With HSE06 hybrid DFT, we obtain for Sr2Zn2In2GaSn3 (C2) a calculated energy gap of 0.0 eV.
With HSEsol, we obtain for Ba2Cu2In (Immm) a calculated energy gap of 0.0 eV.
With r2SCAN meta-GGA, we obtain for Ba4PbTeSe4 (I4/m) (keeping the Sr4PbTeSe4 lattice) a calculated energy gap of 1.7 eV.
Calculations on Al4P2AsSb (R3m) (biaxial ε_∥ = +3%, (0001) plane) with HSE06 hybrid DFT yield a calculated energy gap of 1.2 eV.
Calculations on Cd2GeS4 (I-42m) with DFT (PBEsol) yield a calculated energy gap of 1.9 eV.
Calculations on SrCO3 (R3m) (+0.75% uniaxial strain along [0001]) with PBE0-1/3 yield a calculated energy gap of 7.8 eV.
Calculations on NaCdP (P-6m2) with r²SCAN+D3(BJ) yield a calculated energy gap of 0.3 eV.
With DFT-LDA, we obtain for Nb2Pt (I4/mcm) (at 6 GPa) a calculated energy gap of 0.0 eV. Measurements on Nb2Pt (P42/mnm) at ambient pressure find a band gap of 0 eV (a metal, no gap).
With r²SCAN+SOC, we obtain for SrLaAg2Ge2 (P-3m1) a calculated energy gap of 0.0 eV.
Calculations on CdPbBi2 (I-42d) with HSE06 hybrid DFT yield a calculated energy gap of 0.0 eV.
Calculations on CdHg3SSe2Te (Cm) with HSE06 hybrid DFT yield a calculated energy gap of 0.3 eV.
Calculations on 1T-HfSe2 (P-3m1) (+1.5% biaxial strain in the (0001) plane) with DFT-LDA (remark: doubtful: the gap is so narrow that the bands may be crossed or inverted) yield a calculated energy gap of 0.1 eV. Experiment gives unstrained HfSe2 (CdI2 type, P-3m1) a band gap of 1.13 eV (indirect, optical absorption).
With HSE06 hybrid DFT, we obtain for Tl3In2Cl2Br3 (Cm) ((001)-plane biaxial strain: +2.4%, cell clamped out of plane) a calculated energy gap of 2.7 eV.
With HSE06 hybrid DFT, we obtain for CaBi2O6 (P-31m) (biaxial ε_∥ = -0.5%, (0001) plane) a calculated energy gap of 2.9 eV.
With DFT-LDA, we obtain for Sc3CoIn2 (P4/mmm) (biaxial ε_∥ = +2.4%, (110) plane) a calculated energy gap of 0.0 eV.
Calculations on Hf4PdAg (Cmmm) with HISS+SOC yield a calculated energy gap of 0.0 eV.
Calculations on Au8Al (I4/mmm) with r2SCAN meta-GGA yield a calculated energy gap of 0.0 eV.
Calculations on Zn5S2Se3 (Imm2) (+2.4% uniaxial strain along [010]) with r2SCAN meta-GGA yield a calculated energy gap of 2.0 eV. Experimentally, ZnS0.4Se0.6 (alloy, F-43m) has a band gap of 2.83 eV (film, optical transmittance).
Calculations on GeF2 (P212121) with rVV10 yield a calculated energy gap of 4.1 eV.
Calculations on In4Au4BiSb3 (P-43m) with revTPSS yield a calculated energy gap of 0.0 eV.
Calculations on AgGaCl3Br (P1) with HSE06 hybrid DFT yield a calculated energy gap of 4.7 eV.
Calculations on MgZn3Se2Te2 (P3m1) with GW (G0W0 from HSE06) yield a calculated energy gap of 1.9 eV.
With r2SCAN meta-GGA, we obtain for AlBN2 (P-4m2) a calculated energy gap of 3.6 eV.
With DFT (PBEsol), we obtain for ZnHOF (Cm) a calculated energy gap of 2.9 eV. When ZnHOF (Pna21) is measured, the optical gap is 3.25 eV (298 K, indirect transition assumed in Tauc analysis, UV-Vis Tauc plot).